DFT results

compound & symmetry & case & theory & remark & calculated E$_g$^dir [eV] & lab value \\
\hline
Gd2S3-type Sc$_2$O$_3$(100) & - & 5.6 Å film & DFT-r2SCAN & - & 4.095 & bulk Sc2O3 (Ia-3): optical gap = 5.65 eV (polycrystal, Tauc analysis of the UV absorption edge) \\
Sn$_2$TeSe$_6$ & #12 & - & rVV10 & doubtful: the gap is so narrow that the bands may be crossed or inverted & 0.479 & - \\
Ba$_2$CdB$_2$O$_6$(100) & #12 & 8.5 Å film & HSE03 & - & 3.831 & - \\
cubic BaF$_2$(110) & - & 4.3 Å film & DFT-HSE06 & - & 7.567 & bulk BaF2 (fluorite, Fm-3m): smallest direct gap = 11.0 eV (single crystal, Γ15-Γ1 interband transition, above exciton peak, reflection spectra) \\